Calculated properties

r²SCAN+rVV10 gives hexagonal Ge2Bi2Te5 in P-3m1 (-1.6% biaxial strain in the (0001) plane) a mean electron mass of 0.17 electron masses.

GW (G0W0 from HSE06) predicts that tetragonal AgGaS2 ((100) plane strained biaxially by +1.6%, remaining dimensions unchanged) has a calculated band gap of 2.50 eV. As measured, unstrained AgGaS2 (chalcopyrite, I-42d) has a band gap of 2.6 eV (direct, approximate).

r2SCAN predicts that Cs2CeI6 in P-3m1, trigonal has an energy of formation of -1.75 eV per atom.

r²SCAN+D3(BJ) gives ordered In0.75Ga0.25Se in P3m1, trigonal (-1.6% [11-20] uniaxial strain) a mean transverse strain of 0.421 %.

PBEsol predicts that Sc3C2 in P-3m1, trigonal has a density of states within about 0.2 eV of the Fermi level of 0.488 states/eV per atom, a shear modulus (Hill average) of 37.65 GPa, a Young's modulus (Hill average) of 96.15 GPa, an elastic constant C11 of 214.2 GPa, an elastic constant C12 of 60.99 GPa and an elastic constant C13 of 21.47 GPa.

HSE06 predicts that NiCu2 in P-3m1 (remark: doubtful: it includes the strain energy of another functional's geometry) has an energy of formation of 0.08 eV per atom.

BEEF-vdW gives CdZn6S7 in R3m, rhombohedral (remark: doubtful: it includes the strain energy of another functional's geometry) an energy of formation of -0.83 eV per atom.

HSE06 predicts that Zn4SSePo2 in I-42m, tetragonal (uniaxial [110] strain of +3%, laterally clamped) has a calculated smallest direct gap of 0.794 eV.

PET-OMat-S (machine-learned potential) predicts that TaRu5CoAl5 in I-4m2, tetragonal has a bulk modulus of 204 GPa.

PBEsol gives Sr4AuZn3 in Pmm2, orthorhombic a bulk modulus of 30 GPa.

BLYP gives cuprite (Cu2O) (sheared by +6.75% between the [110] and [001] axes) a calculated band gap of 0.59 eV. In experiments on unstrained Cu2O (cuprite, Pn-3m), the band gap is 2.17 eV.

r2SCAN gives Al5Cd in Pmma a volume of 17.4 Å³ per atom.

r2SCAN predicts that ZrCo3 in Pm-3m, cubic has a net moment of 0.68 μB per atom.

HSE06 predicts that BaGeO3 in R-3m, rhombohedral (with the lattice vectors of BaSiO3) has an elastic constant C33 of 463.2 GPa, an elastic constant C44 of 80.16 GPa, a Poisson's ratio (Hill average) of 0.286, a longitudinal speed of sound in a polycrystal of 6.770 km/s, a transverse speed of sound in a polycrystal of 3.707 km/s and an elastic Debye temperature of 541.2 K.

PBEsol predicts that V5Al2C3 in R-3m, rhombohedral has a density of states within about 0.2 eV of the Fermi level of 0.504 states/eV per atom, a shear modulus (Hill average) of 152.2 GPa, a Young's modulus (Hill average) of 363.6 GPa, an elastic constant C11 of 395.6 GPa, an elastic constant C12 of 82.73 GPa and an elastic constant C13 of 117.8 GPa.

r2SCAN predicts that In2Al5As4P3 in R3m, rhombohedral (P = 2 GPa) has a mean electron mass of 0.35 electron masses.

SevenNet-0+D3(BJ) (machine-learned potential) gives Ca3Ga2O6 in R-3c, rhombohedral a lowest optical phonon at the zone centre (negative if imaginary) of 48.67 cm⁻¹.

PET-MAD-S 1.6 (machine-learned potential) gives Ba2Sr4N3H3 in C2/m (+1.5% biaxial strain in the (010) plane) a volume of 21.3 Å³ per atom.

r2SCAN gives Nb3Co2Rh in Cm a shortest distance from Rh to its first shell of neighbours of 2.662 Å and a longest distance from Rh to its first shell of neighbours of 2.909 Å.

vdW-DF2 gives CsNaZnS2 in C2/c, monoclinic a mean electron mass of 0.25 electron masses.

r2SCAN predicts that CoPb in C2/m, monoclinic (with the lattice vectors of CoSn) has a density of states within about 0.2 eV of the Fermi level of 0.680 states/eV per atom.

PBEsol+SOC gives In2Fe2STe3 in P3m1, trigonal a density of states within about 0.2 eV of the Fermi level of 0.527 states/eV per atom, a largest spin moment on one atom of 2.308 μB and a largest orbital moment on one atom, in size of 0.108 μB.

MS0 predicts that Ir2AgZn5 in I4/mmm, tetragonal (+1% [100] uniaxial strain) has a density of states within about 0.2 eV of the Fermi level of 0.401 states/eV per atom.

PBEsol predicts that ordered PuAs0.75P0.25 in Pm-3m, cubic ((001) plane strained biaxially by +0.5%) has a calculated band gap of 0.00 eV.

PBEsol predicts that Ca2CoRh3 in R-3m has a net moment of 0.27 μB per atom.

GAM predicts that Co2NiSn in P4/mmm (on the lattice of Pd2NiSn) has a calculated band gap of 0.00 eV.

DD-r²SCANH gives Sr2SnH8 in C2/m (-2% biaxial strain in the (001) plane) a calculated band gap of 4.19 eV.

r2SCAN gives IrPtRh4Ni2Al8 in Imm2, orthorhombic (uniaxial [001] strain of -4.5%, laterally clamped) (remark: doubtful) an energy relative to the unstrained cell of 32.63 meV/atom.

r2SCAN predicts that MgLaLuO4 in Aem2, orthorhombic has a lattice constant a of 5.567 Å, a lattice constant b of 5.415 Å, a lattice constant c of 11.91 Å, a density of 7.441 g/cm³ and a mean distance to the nearest neighbour of 2.075 Å.

PBEsol gives RuAsS in P21 a hole mass (harmonic mean over directions) of 0.959 m_e.

SevenNet-l3i5 (machine-learned potential) predicts that ordered Mg0.125Cd0.875O in Cm, monoclinic has a volume of 16.4 Å³ per atom.

evGW0@r²SCAN gives SbN9 in R-3 (at 0.5 GPa) a calculated band gap of 5.11 eV.